Calculated properties

PET-MAD-S 1.6 (machine-learned potential) run on Sc2In (P63/mmc) finished: formation energy = -0.47 eV/atom
PBE+D3 run on In2SeS (P63mc), two-dimensional (2D) nanosheet, 2-layer (remark: doubtful) finished: conduction band minimum below the vacuum level = 4.51 eV
r²SCAN run on Ge3Si3N8 (R-3m), point defect C_N (next to 2 Ge and 2 Si), sublattice concentration 1/16 finished: unit-cell parameter a = 5.674 Å, c-axis lattice parameter = 13.90 Å, ⟨dNN⟩ (dopant site, 4-fold coordination) = 1.951 Å, lattice volume change on a per-atom basis = 1.084 %
GGA-PBEsol run on (010)-oriented Bi2Sb2SeTe5 surface (Cm), slab thickness = 4.3 Å finished: surface energy σ = 0.29 J/m2
r²SCAN run on SnTaSe4 (P2/m), two-dimensional (2D) nanosheet, 3-layer finished: work function φ = 5.40 eV
GGA-PBEsol run on In3GaP4 (Amm2), neutral P-on-Ga antisite, 32-atom cell, from the pure elements finished: energy of formation = 2.36 eV
MACE-MPA-0 (machine-learned potential) run on Sc2B2S5O (C2) finished: formation energy = -1.37 eV/atom
GGA-PBE run on (110)-oriented β-cristobalite silica surface (I-42d), slab thickness = 8.8 Å finished: ionisation energy = 8.16 eV; vs measured: SiO2 (amorphous): ionisation energy = 9.4 eV
GGA-PBEsol run on WNb3O8 (C2/m) finished: formation energy = -2.47 eV/atom
DFT-LDA run on AgInI4 (P-3m1), S substituting for I (site 3 of 4), 1 in 24 (remark: doubtful: it includes the strain energy of another functional's geometry) finished: energy of substitution = 0.38 eV
r2SCAN+rVV10 run on CdI2 (cadmium iodide) (R3m), two-dimensional (2D) nanosheet, 1 monolayer finished: average electron effective mass = 0.47 m_0
PET-OMat-S (machine-learned potential) run on Ga5As4Sb (Imm2), (100) surface, 6.1 Å film finished: surface energy σ = 0.54 J/m2
PET-MAD-S 1.6 (machine-learned potential) run on Pd3Cs2S4 (Fmmm) finished: atomic volume = 26.8 A^3/atom; vs measured: Pd3Cs2S4 (C2/m): volume = 25.94 Å³/atom (diffraction)
GGA-PBE run on Mg2PtSi (P63/mmc), (10-10) surface, 7.4 Å film finished: work function φ = 3.58 eV
GGA-PBE run on Ge3N4 (germanium nitride) (I-43d), point defect Sn_Ge, sublattice concentration 1/12 finished: unit-cell parameter a = 6.952 Å, ⟨dNN⟩ (dopant site, 4-fold coordination) = 2.036 Å, lattice volume change on a per-atom basis = 2.379 %
PBE+D3 run on ZnMgGe2O6 (C2/c) (remark: doubtful: it includes the strain energy of another functional's geometry) finished: ΔE_mix vs. C2/c MgGeO3 and C2/c ZnGeO3 = -10.68 meV/atom
PET-OMat-S (machine-learned potential) run on Sn2S3Se (Imm2), point defect P_Se, sublattice concentration 1/4 finished: energy of substitution = 1.56 eV
SCAN run on anatase-type ZrO2 (I41/amd), (001) surface, 10.7 Å film (remark: doubtful: it includes the strain energy of another functional's geometry) finished: surface energy σ = 1.30 J/m2; vs measured: ZrO2 (monoclinic, P21/c): mean surface energy = 1.9 J/m² (surface enthalpy, derived from calorimetric data)
GGA-PBEsol run on Co2Pd (P-3m1), Ga substituting for Co, under -1% of biaxial strain in the (0001) plane ({111} on the underlying cubic axes), 25% Ga finished: near-Fermi-level density of states (DOS, window half-width ≈ 0.4 eV) = 0.943 states/eV per atom, degree of spin polarisation around EF = -48.66 %, total spin magnetic moment of the cell = 5.162 μB, maximum site-projected spin moment = 1.750 μB
r²SCAN run on Si2N2O (Cmc21), (110) surface, 4.7 Å film finished: mean nearest-neighbour distance = 1.627 Å, extent of the slab's atomic coordinates along the surface normal = 3.088 Å, shortest nearest-neighbor distance = 1.597 Å
HSEsol run on MgZnSe2 (P3m1), neutral Mg vacancy (site 3 of 3), 36-atom cell (remark: doubtful: the moment doesn't fit the electron count, so bands are partly filled on this k-mesh) finished: computed widest band gap in the vicinity of the Fermi level = 1.862 eV, computed energy of the lowest unoccupied state relative to the highest occupied state = 0.000 eV, total spin magnetic moment of the cell = 1 μB, maximum site-projected spin moment = 0.408 μB
vdW-DF-cx run on (11-20)-oriented delafossite silver indium oxide surface (R-3m), slab thickness = 4.9 Å finished: computed smallest direct gap = 0.692 eV; vs measured: bulk AgInO2 (3-layer polytype, R-3m): smallest direct gap = 3.0 eV (powder, diffuse reflectance)
GGA-PBEsol run on LiAgF2 (Pmn21), (100) surface, 6.3 Å film finished: computed smallest direct gap = 1.908 eV
MACE-MPA-0 (machine-learned potential) run on (11-20)-oriented GaInN2 surface (P3m1), slab thickness = 5.0 Å finished: surface energy σ = 1.29 J/m2
DFT-LDA run on Ga3AlP4 (P-43m) finished: Hill shear modulus = 51.36 GPa, modulus of elasticity (Hill average) = 129.8 GPa, C11 = 139.2 GPa, C12 = 68.07 GPa, C44 = 65.70 GPa
DFT-LDA run on (100)-oriented TiZrSi2 surface (Pmn21), slab thickness = 9.2 Å finished: near-Fermi-level density of states (DOS, window half-width ≈ 0.2 eV) = 0.513 states/eV per atom
PBE+D3(BJ) run on GaInSSe (P3m1) finished: atomic volume = 25.4 A^3/atom
GGA-PBEsol run on Sn5GeC6 (P31m) finished: bulk elastic modulus = 142 GPa
SevenNet-0 (machine-learned potential) run on AlGaYN3 (P21) finished: atomic volume = 13.1 A^3/atom
GGA-PBEsol run on TlCu2Te2 (I4/mmm), point defect Tl_Cu⁰, 25 atoms per supercell finished: near-Fermi-level density of states (DOS, window half-width ≈ 0.4 eV) = 0.375 states/eV per atom
GGA-PBEsol run on SnAuLi, (10-10) slab, thickness ~8 Å, Zn replacing the outermost Sn atoms finished: near-Fermi-level density of states (DOS, window half-width ≈ 0.2 eV) = 0.309 states/eV per atom
non-SCC DFTB+LJ (tight binding) run on 3R-MoS2 (R3m), sheet, 1 layer finished: direction-averaged hole mass mh (harmonic mean) = 0.820 m_0